MACE-MPA-0+D3(BJ) (machine-learned potential) gives Sc₂WN₄ (Fddd) a volume of 13 Å³/atom.

PET-MAD-S 1.6 (machine-learned potential) gives La₅AgS₈ (F4̄3m) a volume of 30 Å³/atom.

GGA-PBEsol predicts that ordered MoSi₀.₅Ge₁.₅ (Cm) has a volume of 14 Å³/atom.

GGA-PBEsol predicts that TaV₅ (Cmmm) has a volume of 14 Å³/atom.

HSE gives MgTlBiCl6 (P312) (+2.4% biaxial strain in the (11-20) plane) a volume of 33 Å³/atom.

HSE06+D3(BJ) gives Ti2PtS4Se2 (C2/m) a volume of 19 Å³/atom.

r2SCAN+D3(BJ) gives ordered Ta₀.₅Nb₀.₅PO₅ (Amm2) a volume of 13 Å³/atom.

MACE-MPA-0 (machine-learned potential) gives ordered HgS₀.₂₅Te₀.₇₅ (P3m1) a volume of 35 Å³/atom.

r2SCAN+rVV10 predicts that In4AlP2Sb3 (R3m) has a volume of 30 Å³/atom.

GGA-PBEsol gives ordered CaZnS₁.₂₅Se₀.₇₅ (P3m1) a volume of 25 Å³/atom.

Experiment gives BaMoO4 (I41/a) a volume of 16.67 Å³/atom (298 K, diffraction). r²SCAN gives tetragonal BaMoO₄ a volume of 17 Å³/atom.

r2SCAN-L gives CdLuAsS (R3m) a volume of 29 Å³/atom.

GGA-PBEsol gives CdHgZn₅S₇ (R3m) a volume of 21 Å³/atom.

r2SCAN+D3(BJ) predicts that CaIn₂O₄ (Cmcm) has a volume of 13 Å³/atom.

r²SCAN predicts that NbTa₂W₃ (Cmm2) has a volume of 17 Å³/atom.

GGA-PBEsol gives Cs2MgC2O6 (R-3m) (remark: doubtful: it relaxed to a cell whose proportions differ from the given one's by over 8%) a volume of 15 Å³/atom.

As measured, unstrained SiC (R3m) has a volume of 10.33 Å³/atom (diffraction). GGA-PBEsol predicts that SiC (P3m1) (-3% uniaxial strain along [11-20]) has a volume of 10 Å³/atom.

r2SCAN+SOC gives ScTiV₂P₂ (I4mm) a volume of 14 Å³/atom.

HSE predicts that ordered Cd₀.₆Zn₀.₄S₀.₂Te₀.₈ (Cm) (-2.4% biaxial strain in the (010) plane) has a volume of 30 Å³/atom.

mBEEF gives ordered Sr₀.₇₅Ca₀.₂₅O (Pm3̄m) (-1% uniaxial strain along [001]) a volume of 17 Å³/atom.

DFT-LDA predicts that TlAsF₆ (R3̄m) has a volume of 14 Å³/atom.

MACE-MPA-0 (machine-learned potential) gives Sr2Hf3O8 (C2/m) (at 1.5 GPa) a volume of 15 Å³/atom.

AM05 predicts that NbNi₂ (P6/mmm) has a volume of 13 Å³/atom.

MACE-MPA-0 (machine-learned potential) predicts that ordered Ta₀.₅Nb₁.₅Ru (Amm2) has a volume of 17 Å³/atom.